rhombohedral trizinc dinitride (Zn3N2) (R-3m, rhombohedral) / r2SCAN / volume 12.9 Å³ per atom
monoclinic Sc4Se5 (P2_1/c, monoclinic) / r2SCAN+rVV10 / volume 21.9 Å³ per atom
BaSrGa2Se5 (Pca21) / r2SCAN / volume 28.2 Å³ per atom
tetragonal Al2HfS5 (I4_1/amd, tetragonal) / r2SCAN+rVV10 / volume 20.1 Å³ per atom
cubic CuZn (P2_13, cubic) / r2SCAN / volume 12.8 Å³ per atom; vs lab value: CuZn (Pm-3m): volume = 12.77 Å³/atom (diffraction)
monoclinic Ga3CrTe6 (P2_1/m, monoclinic) / r2SCAN+rVV10 / volume 30.3 Å³ per atom
NiSc2O4 (P-1) / r2SCAN+U / volume 11.0 Å³ per atom
ZrAlSb (P4/nmm) / r2SCAN+rVV10 / volume 21.9 Å³ per atom
hexagonal Cu2SnTaTe5 (P6_3mc, hexagonal) / r2SCAN+rVV10 / volume 27.3 Å³ per atom
Sc6MnNi (Amm2) / r2SCAN / volume 21.2 Å³ per atom
monoclinic Fe3TeI5 (Cm, monoclinic) / r2SCAN+U+rVV10 / volume 33.4 Å³ per atom
orthorhombic MgGa2SiO6 (Cmcm, orthorhombic) / r2SCAN / volume 10.0 Å³ per atom
triclinic AuGaHfO3 (P-1, triclinic) / r2SCAN / volume 13.2 Å³ per atom
AsTeO4Br (I4/mmm) / r2SCAN+rVV10 / volume 20.1 Å³ per atom
monoclinic ZrMnP2S (P2_1/m, monoclinic) / r2SCAN+rVV10 / volume 18.2 Å³ per atom
rhombohedral TiCrB4 (R-3m, rhombohedral) / r2SCAN / volume 8.2 Å³ per atom